chalcopyrite silver gallium disulfide (I-42d); DFT (r2SCAN); lattice parameter a: 5.750 Å; unit-cell edge length c: 10.40 Å; D_calc: 4.668 g/cm3; average distance from each atom to its closest neighbor: 2.354 Å; vs lab value: a = 5.755, c = 10.28 Å (chalcopyrite, 298 K), density = 4.7 g/cm³
trigonal Te (P3121), +1.5% biaxial strain in the (11-20) plane; PBE+D3(BJ); lattice parameter a: 4.341 Å; unit-cell edge length c: 6.050 Å; D_calc: 6.524 g/cm3; average distance from each atom to its closest neighbor: 2.930 Å; smallest first-neighbour distance of tellurium: 2.927 Å; distance from tellurium to the furthest atom in its first coordination sphere: 2.935 Å; vs lab value: unstrained Te (hexagonal, P3121): a = 4.45, c = 5.9 Å; unstrained Te (hexagonal-rhombohedral, P3121): density = 6.24 g/cm³ (293 K)
lead zirconate titanate 50/50 (P4mm); DFT (PBEsol); lattice parameter a: 3.990 Å; unit-cell edge length c: 8.435 Å; D_calc: 8.033 g/cm3; average distance from each atom to its closest neighbor: 2.062 Å; smallest first-neighbour distance of lead: 2.494 Å; distance from lead to the furthest atom in its first coordination sphere: 2.535 Å
Si2GeO6 (C222), -2% equibiaxial strain in (001); DFT-LDA; lattice parameter a: 5.008 Å; cell length b: 8.804 Å; unit-cell edge length c: 5.786 Å; D_calc: 2.926 g/cm3; average distance from each atom to its closest neighbor: 1.618 Å; smallest first-neighbour distance of silicon: 1.601 Å
ordered In0.5Ga0.5N (Pmn21), -1% [010] uniaxial strain; DFT (PBE); lattice parameter a: 3.399 Å; cell length b: 5.886 Å; unit-cell edge length c: 5.492 Å; D_calc: 6.424 g/cm3; average distance from each atom to its closest neighbor: 2.009 Å; smallest first-neighbour distance of gallium: 1.943 Å
SnCu3 (Pmmn), -0.8% equibiaxial strain in (001); DFT (PBE); lattice parameter a: 4.311 Å; cell length b: 5.454 Å; unit-cell edge length c: 4.962 Å; D_calc: 8.807 g/cm3; average distance from each atom to its closest neighbor: 2.646 Å; smallest first-neighbour distance of copper: 2.617 Å; vs lab value: SnCu3 (Pmmn): a = 4.32, b = 5.49, c = 4.74 Å (diffraction, on the paper's own axes); unstrained SnCu3 (orthorhombic Cu3Ti type, Pmmn): density = 8.9 g/cm³
CaSnO3 (R-3), -0.5% uniaxial strain along [0001]; DFT (PBEsol); lattice parameter a: 5.518 Å; unit-cell edge length c: 15.18 Å; D_calc: 5.149 g/cm3; average distance from each atom to its closest neighbor: 2.107 Å; smallest first-neighbour distance of oxygen: 2.063 Å; distance from oxygen to the furthest atom in its first coordination sphere: 2.440 Å; vs lab value: unstrained CaSnO3 (R-3): a = 5.487, c = 15.287 Å (diffraction); unstrained CaSnO3 (perovskite type, Pnma): density = 5.572 g/cm³ (X-ray cell volume)
TaSiC2 (P63mc); DFT (PBEsol); lattice parameter a: 3.191 Å; unit-cell edge length c: 11.05 Å; D_calc: 7.944 g/cm3; average distance from each atom to its closest neighbor: 1.957 Å; smallest first-neighbour distance of tantalum: 2.042 Å; distance from tantalum to the furthest atom in its first coordination sphere: 2.151 Å
FeLiS2 (C2/m), +1.5% equibiaxial strain in (001); DFT (PBEsol); lattice parameter a: 5.922 Å; cell length b: 3.433 Å; unit-cell edge length c: 5.507 Å; D_calc: 3.764 g/cm3; average distance from each atom to its closest neighbor: 2.348 Å; smallest first-neighbour distance of sulfur: 2.279 Å
ordered In0.5Ga0.5As (P3m1), +3% equibiaxial strain in (11-20); DFT (PBE); lattice parameter a: 4.289 Å; unit-cell edge length c: 14.32 Å; D_calc: 4.987 g/cm3; average distance from each atom to its closest neighbor: 2.597 Å; smallest first-neighbour distance of arsenic: 2.559 Å; distance from arsenic to the furthest atom in its first coordination sphere: 2.741 Å
MnK2PI (Ima2), +1% equibiaxial strain in (100); DFT (PBE) (remark: not the ground state); lattice parameter a: 6.654 Å; cell length b: 7.687 Å; unit-cell edge length c: 13.67 Å; D_calc: 2.764 g/cm3; average distance from each atom to its closest neighbor: 2.934 Å; smallest first-neighbour distance of phosphorus: 2.368 Å
ZnAu2V3 (I-42d); DFT (PBE); lattice parameter a: 8.164 Å; unit-cell edge length c: 12.05 Å
Pd2PtTiSi4 (Pm), pressurized to 10 GPa; DFT-LDA; lattice parameter a: 5.733 Å; cell length b: 2.966 Å; unit-cell edge length c: 6.417 Å; D_calc: 8.646 g/cm3; average distance from each atom to its closest neighbor: 2.445 Å; mean bond length between the Pd site and its 12 nearest neighbours: 2.709 Å
lutetium orthotantalate (P2/c), +1.5% equibiaxial strain in (001); DFT (PBE); lattice parameter a: 5.081 Å; cell length b: 5.841 Å; unit-cell edge length c: 5.188 Å; D_calc: 9.068 g/cm3; average distance from each atom to its closest neighbor: 1.988 Å; smallest first-neighbour distance of lutetium: 2.195 Å; vs lab value: LuTaO4 (M'-type fergusonite, P2/a, P2/c): a = 5.237, b = 5.424, c = 5.058 Å (ceramic, P2/a setting, powder XRD, on the paper's own axes); unstrained LuTaO4 (phase not stated): density = 9.75 g/cm³
Al3Cu3Ag2 (C2/m); DFT (r2SCAN); lattice parameter a: 9.385 Å; cell length b: 4.511 Å; unit-cell edge length c: 5.682 Å; D_calc: 7.101 g/cm3; average distance from each atom to its closest neighbor: 2.550 Å; conventional unit cell angle β: 108.7 °
ordered TlCl0.5I0.5, isolated sheet; DFT (PBE); lattice parameter a: 4.847 Å; average distance from each atom to its closest neighbor: 3.148 Å; thickness t measured between outermost atomic centres: 3.293 Å; smallest first-neighbour distance of thallium: 3.004 Å; distance from thallium to the furthest atom in its first coordination sphere: 3.433 Å
Nb5FeK2O15 (Cmmm); PBE+U; lattice parameter a: 10.31 Å; cell length b: 15.37 Å; unit-cell edge length c: 3.926 Å
V2Nb4K2O13 (C2/m); PBE+U; lattice parameter a: 15.99 Å; cell length b: 4.020 Å; unit-cell edge length c: 9.649 Å; conventional unit cell angle β: 99.50 °
Al5CoW2 (P4/mmm); DFT (PBEsol); lattice parameter a: 3.736 Å; unit-cell edge length c: 8.178 Å; D_calc: 8.169 g/cm3; average distance from each atom to its closest neighbor: 2.642 Å; smallest first-neighbour distance of tungsten: 2.642 Å; distance from tungsten to the furthest atom in its first coordination sphere: 2.842 Å
MoSSe, isolated sheet; DFT-LDA; lattice parameter a: 3.177 Å; average distance from each atom to its closest neighbor: 2.418 Å; thickness t measured between outermost atomic centres: 3.207 Å
Sn2GeSi3N8 (Pm), +3.6% equibiaxial strain in (001); DFT (PBEsol); lattice parameter a: 8.274 Å; cell length b: 3.204 Å; unit-cell edge length c: 7.910 Å; D_calc: 4.615 g/cm3; average distance from each atom to its closest neighbor: 1.804 Å; smallest first-neighbour distance of tin: 1.971 Å
WMoSeTe3 (P3m1), at 3 GPa; rev-vdW-DF2; lattice parameter a: 3.434 Å; unit-cell edge length c: 13.34 Å; D_calc: 9.041 g/cm3; average distance from each atom to its closest neighbor: 2.661 Å; smallest first-neighbour distance of selenium: 2.553 Å; distance from selenium to the furthest atom in its first coordination sphere: 2.553 Å
NbTiZrN3 (I4mm), -1% equibiaxial strain in (001); DFT (PBE); lattice parameter a: 3.105 Å; unit-cell edge length c: 13.40 Å; D_calc: 7.043 g/cm3; average distance from each atom to its closest neighbor: 2.150 Å; smallest first-neighbour distance of niobium: 2.143 Å; distance from niobium to the furthest atom in its first coordination sphere: 2.371 Å
ordered Sc0.75Al0.25N (P4/mmm), +1.2% [110] uniaxial strain; DFT (PBEsol); lattice parameter a: 3.127 Å; unit-cell edge length c: 8.694 Å; D_calc: 4.258 g/cm3; average distance from each atom to its closest neighbor: 2.113 Å; smallest first-neighbour distance of scandium: 2.102 Å; distance from scandium to the furthest atom in its first coordination sphere: 2.278 Å
thallium lead triiodide (Pm-3m), pressurized to 4 GPa; DFT (PBE); lattice parameter a: 5.982 Å; D_calc: 6.147 g/cm3; average distance from each atom to its closest neighbor: 3.239 Å; smallest first-neighbour distance of iodine: 2.991 Å; distance from iodine to the furthest atom in its first coordination sphere: 2.991 Å; dilatation ΔV/V: -15.90 %; vs lab value: TlPbI3 (perovskite-like) at ambient pressure: density = 6.6 g/cm³
full-Heusler SnMnNi2; DFT (PBEsol); lattice parameter a: 5.961 Å; D_calc: 9.128 g/cm3; average distance from each atom to its closest neighbor: 2.581 Å; vs lab value: a = 6.053 Å (L21, 298 K)
L12 Ru3Nb, pressurized to 2.5 GPa; DFT (PBEsol); lattice parameter a: 3.837 Å; D_calc: 11.64 g/cm3; average distance from each atom to its closest neighbor: 2.713 Å; smallest first-neighbour distance of ruthenium: 2.713 Å; distance from ruthenium to the furthest atom in its first coordination sphere: 2.713 Å; dilatation ΔV/V: -0.835 %
In3PAs2 (I-4m2); DFT (PBE); lattice parameter a: 4.326 Å; unit-cell edge length c: 18.31 Å; D_calc: 5.093 g/cm3; average distance from each atom to its closest neighbor: 2.637 Å
W3Mo5N8 (Cm); DFT (PBEsol); lattice parameter a: 9.852 Å; cell length b: 5.675 Å; unit-cell edge length c: 5.668 Å; D_calc: 11.98 g/cm3; average distance from each atom to its closest neighbor: 2.141 Å; conventional unit cell angle β: 90.03 °
InCdScO4 (Imma); DFT (PBE); lattice parameter a: 6.473 Å; cell length b: 6.545 Å; unit-cell edge length c: 9.245 Å; D_calc: 5.701 g/cm3; average distance from each atom to its closest neighbor: 2.168 Å; smallest first-neighbour distance of indium: 2.201 Å
FeB-type titanium monosilicide, -0.75% equibiaxial strain in (001); DFT (PBE); lattice parameter a: 6.485 Å; cell length b: 3.619 Å; unit-cell edge length c: 5.025 Å; D_calc: 4.278 g/cm3; average distance from each atom to its closest neighbor: 2.482 Å; smallest first-neighbour distance of silicon: 2.396 Å; vs lab value: TiSi (Pnma): a = 6.55, b = 3.64, c = 4.99 Å (published cell of synthetic TiSi, on the paper's own axes); unstrained TiSi (FeB type, Pnma): density = 4.34 g/cm³
HfGe2SiO8 (Pmmm), +0.5% [001] uniaxial strain; DFT (PBEsol); lattice parameter a: 2.909 Å; cell length b: 6.385 Å; unit-cell edge length c: 6.421 Å; D_calc: 6.680 g/cm3; average distance from each atom to its closest neighbor: 1.877 Å; smallest first-neighbour distance of oxygen: 1.835 Å